| Compound | Space group | experiment | Method | Result |
|---|---|---|---|---|
| Zn₅HfY₄ | P4/mmm, no. 123 | - | r²SCAN | volume per atom 22 A^3/atom |
| BiLuSe₃ | R3m, no. 160 | - | HSE | calculated VBM–CBM gap 1.6 eV |
| Pd₃NiAs₈ | R3̄, no. 148 | - | r²SCAN | second-order elastic constant C15 3.2 GPa |
| Ba₃GaB₃O₉ | R3̄, no. 148 | - | r²SCAN | K0 96 GPa |
| Pd₆LaSb₄ | P6̄m2, no. 187 | - | r²SCAN | 450 nm reflectance 42 %; 550 nm reflectance 45 %; 633 nm reflectance 52 %; 650 nm reflectance 52 % |
| Ti₄C₂BiS | P6̄m2, no. 187 | - | r²SCAN | avg. Bader vol. (Ti) 9.4 Å³; avg. Bader vol. (C) 14.2 Å³; avg. Bader vol. (Bi) 27.9 Å³; avg. Bader vol. (S) 19.4 Å³ |
| Al₇Y₁₂P | I4/mcm, no. 140 | - | r²SCAN | mean atoms-in-molecules (AIM) charge on Y 1.40 e; mean atoms-in-molecules (AIM) charge on Al -2.10 e; mean atoms-in-molecules (AIM) charge on P -2.05 e |
| Pt₂ScCa₂ | C2/c, no. 15 | - | r²SCAN | volume-specific absorption cross-section σ_abs/V of a small sphere in H₂O (400–700 nm) 27 μm²/μm³; volume-specific absorption cross-section σ_abs/V of a small sphere in H₂O (700–1350 nm) 6.5 μm²/μm³ |
| Ga₆PdCe | P4/mmm, no. 123 | saturation moment per atom 0.1375 μB (layered tetragonal, single crystal, in a saturating field, 2 K, SQUID magnetization) | r²SCAN | magnetization M 0.1 μ_B/atom |
| Pd₅CaSi₃ | Pnma, no. 62 | - | r²SCAN | density of states at the Fermi level 0.36 per eV per atom |
| C₁₆H₁₃NO₆W | P1̄, no. 2 | - | r²SCAN+rVV10 | avg. Bader vol. (N) 11.3 Å³; avg. Bader vol. (H) 6.8 Å³; avg. Bader vol. (W) 13.1 Å³; avg. Bader vol. (C) 10.0 Å³; avg. Bader vol. (O) 18.3 Å³ |
| PdRb₄O₂ | R3̄m, no. 166 | - | r²SCAN+rVV10 | effective mass of electrons in the (001) plane 1.1 m₀; effective electron mass in the c direction 0.77 m₀ |
| Sc8GaAl2 | Immm | - | r²SCAN | magnitude of CQ(Al) 5.86 MHz; maximum aluminum nuclear quadrupole resonance (NQR) frequency 1.63 MHz |
| BaTi2Nb2O6 | P4/mmm | - | r²SCAN+U | ρ × λ (worst axis) 180 ×10⁻¹⁶ Ω m² |
| SrCuC₂O₆ | P1̄, no. 2 | - | r²SCAN | m(Cu) 0.70 μ_B |
| AlMn₅ | Cmmm, no. 65 | - | r²SCAN | volume per atom 14 A^3/atom |